DFT results

Task: estimate the r²SCAN+U with independent particles and HSE06's gap result for NaLiCa2Mn2V4(PO4)6 (space group P1) (gap: HSE06, wavelength: 589, thickness: 500).
Answer: spread of the absorption onset energy E_onset between polarisations 0.38 eV, optical absorption coefficient α at 589 nm 0.00 per μm, photovoltaic efficiency limit for an absorber thickness of 500 nm 0.9 %, high-frequency dielectric constant ε∞ in the independent-particle approximation 3.00 and reciprocal dispersive power 42.8

Q: What does r2SCAN give for the (100) surface plane of cobalt digermanide (CoGe₂) (space group No. 140)?
A: The γ_surf is 1.14 J m-2.

Q: What does r²SCAN+rVV10 give for MgZnSi2P4 (space group I-4)?
A: The particle elongation (Gibbs–Wulff construction) is 1.02, the flatness of the equilibrium crystal shape is 1, the area fraction of the dominant facet family in the Wulff shape is 51 %, the Wulff-shape surface energy Σγ_hkl A_hkl/ΣA_hkl is 1.10 J m-2, the formation energy E_f of 5 nm NPs is -0.265 eV per atom and the Wadell sphericity of the Wulff polyhedron is 0.94.

Task: estimate the r²SCAN+rVV10 result for Al₂Ir₄Sb₃Ta₃ (space group No. 123).
Answer: shear modulus μ 50 GPa and E-modulus 139 GPa

Task: estimate the r²SCAN+U result for Ba₅Ho₈Mn₄O₂₁ (space group No. 87) (remark: 4f moments left out).
Answer: net magnetic moment μ 0.00 Bohr magnetons per atom

Task: estimate the r²SCAN+rVV10 result for the (210) surface plane of Cd₃Se₂Te₂Zn (space group No. 31).
Answer: IP 5.72 eV

Task: estimate the r²SCAN+rVV10 result for Rb2In2Te3Se (space group Fmm2).
Answer: formation enthalpy -0.94 eV per atom

Q: What does r2SCAN give for Fe₃Y (space group No. 166)?
A: The maximum local magnetic moment is 2.69 Bohr magnetons, the saturation magnetisation μ_0M_s is 1.20 T, the abs(P(EF)) is 46 % and the E(lowest non-FM order) − E(FM) is 103 meV per magnetic atom.
When it is measured, the ordered moment is 1.77 μB (polycrystal, for Fe, 2 K, mean over Fe sites) and the net moment is 1.22 μB/atom (at a low temperature).

Q: What does r²SCAN+U give for Ca₄FeMo₂NiO₁₂ (space group No. 2)?
A: The net magnetic moment μ is 0.00 Bohr magnetons per atom.

Task: estimate the PBEsol result for B₄BaFe₄ (space group No. 86).
Answer: maximum local magnetic moment 0.79 Bohr magnetons, saturation magnetisation μ_0M_s 0.00 T, abs(P(EF)) 0.00 % and E(lowest non-FM order) − E(FM) -6 meV per magnetic atom

Q: What does r2SCAN give for Fe₄NiSi₃ (space group No. 162)?
A: The formation enthalpy is -0.26 eV per atom.

Task: estimate the r2SCAN result for Ti5Fe4In2 (space group Cmmm) (remark: the magnetic order is undecided).
Answer: net magnetic moment μ 0.11 Bohr magnetons per atom

Task: estimate the the study of a defect (r²SCAN, against HSE06's band edges) result for a vanadium substitutional on Be in BeCN₂Si₂ (space group No. 36).
Answer: E_form (mid-gap Fermi level, growth conditions favoring the defect) 1.98 eV

Q: What does derived from HSE06, and from the study of self-trapping (r²SCAN+rVV10, with the carrier's self-interaction removed), with any spin-orbit correction give for Te24O49 (space group P1)?
A: The calculated bandgap with any SOC correction, minus the depth of the hole polaron level is 1.51 eV.

Task: estimate the r²SCAN+rVV10 result for the (001) surface plane of HfSc₂Te₂ (space group No. 139).
Answer: γ_surf 0.19 J m-2

Q: What does HSE06 give for Li2GeSe3 (space group Cmc21)?
A: The calculated Eg^dir is 2.89 eV and the calculated band gap in the presence of spin-orbit coupling is 2.48 eV.